Computed values

formula, symmetry, case, functional, remark, result, experimental value
AuPd₅, Cmmm, -, PBEsol+DMFT, -, largest lasting moment of a d shell in the paramagnet 0.125 μB; largest instantaneous moment of a d shell 0.716 μB; mass enhancement of the quasiparticles 1.246, -
VCoGe, Pnma, +2% biaxial strain in the (100) plane, MS2, -, density of states within about 0.4 eV of the Fermi level 0.811 states/eV per atom, -
FeMnCsCl₆, P3̄1m, -, SOGGA, doubtful: it includes the strain energy of another functional's geometry, formation energy -1.1 eV per atom, -
Al₂FeV₃C₂, P3m1, -, DFT (LDA), -, density of states within about 0.2 eV of the Fermi level 0.552 states/eV per atom; spin polarisation near the Fermi level -15.70 %; largest spin moment on one atom 1.417 μB, -
tetragonal RuSrO₃, I4/mcm, -1.2% biaxial strain in the (100) plane, DFT (r2SCAN), -, volume 12 Å³ per atom, unstrained RuSrO3 (Pnma): volume = 12.08 Å³/atom (diffraction)
C49 TiSi₂, -, -, DFT (PBEsol), -, density of states within about 0.2 eV of the Fermi level 0.263 states/eV per atom, -
rutile VO2, P42/mnm, spins up-down-up-down, hybrid DFT (HSE06), -, net magnetic moment 0.0 μB per atom, -
ScPtCuSn, F-43m, -, DFT (r2SCAN), -, density of states within about 0.2 eV of the Fermi level 0.325 states/eV per atom; mean Fermi velocity 5.448 10⁵ m/s, -
HgCu₂GeSe₂Te₂, Amm2, -, DFT (r2SCAN), -, lattice constant a 8.502 Å; lattice constant b 8.495 Å; lattice constant c 11.49 Å; density 6.511 g/cm³; mean distance to the nearest neighbour 2.510 Å; shortest distance from Cu to its first shell of neighbours 2.419 Å, -
WNb₂Se₆, C2/m, -, r2SCAN+D3(BJ), doubtful, density of states within about 0.2 eV of the Fermi level 0.281 states/eV per atom, -
NbTa₂Ge₂, P4/mbm, -, rev-vdW-DF2, doubtful: it includes the strain energy of another functional's geometry, formation energy -0.2 eV per atom, -
NiCoVSi₃, R3m, -, DFT (PBEsol), -, median energy of the optical transitions 2.291 eV, -
FeTeCl7, P1, at 8 GPa, HSE06+D3(BJ), -, net magnetic moment 0.6 μB per atom, -
MnFe2Pt2Ni5, P4/mmm, "+1% uniaxial strain along [100], other dimensions held", DFT (PBEsol), -, "density of states within about 0.2 eV of the Fermi level 1.278 states/eV per atom; spin polarisation near the Fermi level -27.83 %; largest spin moment on one atom 3.224 μB; energy relative to the unstrained cell 1.179 meV/atom; uniaxial stress, positive in tension 3.394 GPa", -
Ga₃V₂, P1̄, -, PET-MAD-S 1.6 (machine-learned potential), -, lowest optical phonon at the zone centre (negative if imaginary) 128.3 cm⁻¹, -
Ti2GeN, R-3m, -, rev-vdW-DF2, doubtful: it includes the strain energy of another functional's geometry, formation energy -1.2 eV per atom, -
AsFI₂, Cm, -, rev-vdW-DF2, doubtful, lattice constant b 13.77 Å, -
Cd₂SeTe, Pmn2₁, -, DFT (PBEsol), -, volume 31 Å³ per atom, -
Cd₂Co₂AuRhTa₂, P4̄m2, +3% biaxial strain in the (110) plane, DFT (r2SCAN), -, computed band gap 0.0 eV, -
Zn₆HgSe₇, R3m, -, PET-OMat-S (machine-learned potential), -, formation energy -0.6 eV per atom, -
PbSr₃O₄, Pm3̄m, -, r2SCAN+rVV10, -, computed smallest direct gap 1.815 eV, -
CaLa2MnO6, R-3, -, WC, -, net magnetic moment 0.3 μB per atom, -
ScSeCl₇, P1, -, SG4, doubtful: it includes the strain energy of another functional's geometry, formation energy -1.0 eV per atom, -
Pb₂TiBaO₆, F4̄3m, -, hybrid DFT (HSE06), -, density 8.431 g/cm³; mean distance to the nearest neighbour 2.161 Å; lattice constant a 8.183 Å; mean distance from the Ba site to its 12 nearest neighbours 2.895 Å, -